DFT results

Y2AgSi in Fm-3m by GGA-PBEsol → V/N 22 Å^3/atom
PdNiF6 in R-3 by LDA+U+SOC → maximum atom-resolved spin moment 1.827 Bohr magnetons, max. abs. orbital moment on a single atom 0.298 Bohr magnetons
AgSnSb in F-43m, +2.25% uniaxial strain along [001], other dimensions held by PBEsol+D3(BJ) (remark: without LO-TO splitting) → highest-frequency Γ mode without LO–TO splitting 119 cm-1
Hf2SnSSe5 in P3m1, +2.4% uniaxial strain along [11-20] by r²SCAN+D3(BJ) → V/N 25 Å^3/atom
TaMo5 in Cmmm by HSEsol → V/N 15 Å^3/atom
RbNaS in P4/nmm, +0.5% uniaxial strain along [001] by DFT-LDA → E(ε) − E(0) 0.052 meV per atom, axial stress under uniaxial loading (tensile positive) 0.129 GPa
YScCu2Ga2 in P-3m1, at 3 GPa by DFT-LDA → V/N 16 Å^3/atom
wurtzite cadmium(II) telluride, +1% biaxial strain in the (11-20) plane by HSE → V/N 36 Å^3/atom; vs observed: unstrained CdTe (F-43m): volume 34.01 Å³/atom (diffraction)
TiSn3S6Te2 in P3m1, -4.5% uniaxial strain along [11-20] by vdW-DF-cx → near-Fermi-level density of states (DOS, window half-width ≈ 0.4 eV) 0.314 states/eV per atom
Ba2GaTaO6 in Fm-3m by GGA-PBEsol → Poisson's ratio (Voigt–Reuss–Hill average) 0.272, polycrystalline longitudinal elastic wave velocity v_l 6.039 km/s, transverse acoustic velocity v_T in polycrystalline form 3.381 km/s, Θ_D (elastic) 477.2 K
Al2B3N5 in R3m, at 10 GPa by GGA-PBEsol → softest optical mode frequency at q = 0 (negative if unstable) 128.1 cm-1, average lattice thermal conductivity at 300 K 112.6 W/(m·K), lattice thermal conductivity perpendicular to the c axis at 300 K 143.0 W/(m·K), κ_l,avg (300 K, no isotope scattering) 118.8 W/(m·K)
germanium(IV) oxide in Pna21, +0.5% uniaxial strain along [100] by SevenNet-0 (machine-learned potential) → E(ε) − E(0) 0.054 meV per atom, axial stress under uniaxial loading (tensile positive) 0.216 GPa
GaNbO4 in C2/m, -1.5% biaxial strain in the (001) plane by r²SCAN (remark: without LO-TO splitting) → highest-frequency Γ mode without LO–TO splitting 922 cm-1
elpasolite Cs2LiYCl6 in Fm-3m by PET-OMat-S (machine-learned potential) → V/N 30 Å^3/atom; vs observed: volume 28.82 Å³/atom (diffraction)
Mg4AsPN6 in Cm by GGA-PBEsol → polycrystalline longitudinal elastic wave velocity v_l 8.437 km/s, transverse acoustic velocity v_T in polycrystalline form 4.685 km/s, Θ_D (elastic) 689.5 K
WMoPt4 in P4/mmm by GGA-PBEsol → near-Fermi-level density of states (DOS, window half-width ≈ 0.4 eV) 0.696 states/eV per atom